{"formula": "SiGe", "sg": "C2/c", "case": "at 1.5 GPa", "xc": "r2SCAN", "calculated Eg^dir [eV]": 0.875}
{"formula": "monoclinic ordered W₀.₂₅Mo₀.₇₅Se₀.₅Te₁.₅", "sg": "Pm, No. 6", "case": "under biaxial strain of -1% in the (001) plane", "xc": "HSE06@PBE", "calculated Eg^dir [eV]": 1.287}
{"formula": "SnTi3O8", "sg": "Cmmm", "xc": "r2SCAN0", "calculated Eg^dir [eV]": 4.476}
{"formula": "monoclinic SnSiGeO₆", "sg": "P2, No. 3", "xc": "HSE06@PBE", "calculated Eg^dir [eV]": 4.558}
{"formula": "trigonal strontium tin molybdenum oxide SrSnMoO₆", "sg": "P312, No. 149", "xc": "r2SCAN", "calculated Eg^dir [eV]": 2.510}
{"formula": "hexagonal LaH₂F", "sg": "P6/mmm, No. 191", "case": "-3% strain applied along the [11-20] axis", "xc": "WC", "calculated Eg^dir [eV]": 2.111}
{"formula": "rhombohedral ordered YSc₀.₅Ga₀.₅N₂", "sg": "R3m, No. 160", "xc": "SCAN", "calculated Eg^dir [eV]": 1.787}
{"formula": "tetragonal sodium silver oxide NaAgO", "sg": "I4/mmm, No. 139", "case": "+2% strain applied along the [001] axis", "xc": "HSE06@PBE", "calculated Eg^dir [eV]": 2.502}
{"formula": "rhombohedral Cs₄CdAsP", "sg": "R3m, No. 160", "xc": "HSE06@PBE", "calculated Eg^dir [eV]": 1.520}
{"formula": "rhombohedral indium scandium oxide InScO₃", "sg": "R3c, No. 161", "case": "under 5 GPa pressure", "xc": "GLLB-SC", "calculated Eg^dir [eV]": 5.417}
{"formula": "orthorhombic barium zirconium sulfide BaZrS₃", "sg": "Pnma, No. 62", "case": "lattice fixed to that of BaZrSe₃", "xc": "HSE06", "calculated Eg^dir [eV]": 1.835, "experiment": "unstrained BaZrS3 (distorted perovskite, Pnma): band gap = 1.81 eV (ceramic, 300 K, photoluminescence)"}
{"formula": "rhombohedral TiSi₄C₅", "sg": "R3m, No. 160", "xc": "GFN1-xTB (tight binding)", "calculated Eg^dir [eV]": 0.887}
{"formula": "orthorhombic tin oxide SnO", "sg": "Pmn2₁, No. 31", "xc": "HSE06@PBE", "calculated Eg^dir [eV]": 2.728, "experiment": "SnO (P4/nmm): smallest direct gap = 2.27 eV"}
{"formula": "β-Li₃VO₄", "case": "under biaxial strain of +0.75% in the (001) plane", "xc": "GLLB-SC", "calculated Eg^dir [eV]": 6.037, "experiment": "unstrained Li3VO4 (Pmn21): optical gap = 3.87 eV (single crystal, UV-visible transmission edge)"}
{"formula": "monoclinic Hf₂TiGeO₈", "sg": "Cm, No. 8", "xc": "optB88-vdW", "calculated Eg^dir [eV]": 3.038}
{"formula": "alpha-AlAsO₄", "xc": "r2SCAN", "calculated Eg^dir [eV]": 4.445}